Simulation summary

formula  space group  system  theory  remark  result  experiment
GeC  R-3m  biaxial ε∥ = +2.4%, (0001) plane  PBEsol on HSE06 bands+SOC  -  electron mobility at 300 K (mean over directions) 299.8 cm²/(V s); electron mobility at 300 K (in the strained plane, on average) 262.3 cm²/(V s); electron mobility at 300 K (normal to the strained plane) 374.8 cm²/(V s)  -
GaBP2  P-4m2  -  LDA  doubtful: the gap is so narrow that the bands may be inverted  electron effective mass 0.25 m_e  -
TiTaAl2  P4/mmm  -  r²SCAN  -  computed band gap 0.00 eV  -
zinc blende ZnO  -  biaxial ε∥ = -0.75%, (001) plane  PW91  -  computed band gap 0.71 eV  unstrained ZnO (zinc blende, F-43m): band gap = 3.27 eV
CsK3H4  Pm-3m  -  r2SCAN+D3(BJ)  -  hole mass (harmonic mean over directions) 0.880 m_e; energy of mixing from KH and CsH in the Fm-3m structure 40.42 meV/atom  -
Pt2Al3  P-3m1  +0.5% [0001] uniaxial strain  PBE  -  volume 16.5 Å³/atom  -
ScAlN2  R-3m  -  PBEsol  -  shear modulus (Hill average) 160.3 GPa; Young's modulus (Hill average) 391.3 GPa; elastic constant C11 475.1 GPa; elastic constant C12 127.7 GPa; elastic constant C13 95.20 GPa  -
In2PAs  R-3m  -  PET-OMat-S (machine-learned potential)  -  volume 22.5 Å³/atom  -
Ti2AlN  P63/mmc  -2% biaxial strain in the (0001) plane  PBEsol  doubtful  resistivity from phonons at 300 K (in the basal plane) 14.76 μΩ cm; resistivity from phonons at 300 K (along c) 21.19 μΩ cm; electron-phonon coupling constant λ 0.238; electrons' mean free path at 300 K 9.355 nm  unstrained Ti2AlN (P63/mmc): resistivity = 34.3 μΩ cm (300 K, residual resistivity ratio 2.8), resistivity = 25 μΩ cm (ceramic)
VNbCB  R3m  on the lattice of VNbCN  PBEsol  -  density of states within about 0.2 eV of the Fermi level 0.435 states/eV per atom; mean Fermi velocity 3.928 10⁵ m/s; Drude plasma energy (mean over directions) 4.451 eV; Drude plasma energy (in the basal plane) 4.397 eV; Drude plasma energy (along c) 4.557 eV; resistivity times mean free path, ρλ (mean over directions) 10.61 10⁻¹⁶ Ω m²  -
CsCl-type RhIn  Pm-3m  -  SevenNet-0 (machine-learned potential)  without LO-TO splitting  highest zone-center phonon 149 cm-1  -
AlRhCu6  P-6m2  -  PBEsol  -  bulk modulus 175 GPa  -
Pd2CuIn  P-6m2  -  PBEsol  -  density of states within about 0.2 eV of the Fermi level 0.414 states/eV per atom; mean Fermi velocity 6.363 10⁵ m/s; Drude plasma energy (mean over directions) 5.622 eV; Drude plasma energy (in the basal plane) 5.520 eV; Drude plasma energy (along c) 5.820 eV; resistivity times mean free path, ρλ (mean over directions) 11.11 10⁻¹⁶ Ω m²  -
KNa2CuO2  I4mm  at 8 GPa  r²SCAN  -  change in volume -14.85 %  -
Pt2Si  I4/mmm  -  PBE  -  volume 16.0 Å³/atom  volume = 15.49 Å³/atom (diffraction)
tetragonal BaNi2As2  I4/mmm  -  PET-OMat-S (machine-learned potential)  -  volume 20.3 Å³/atom  -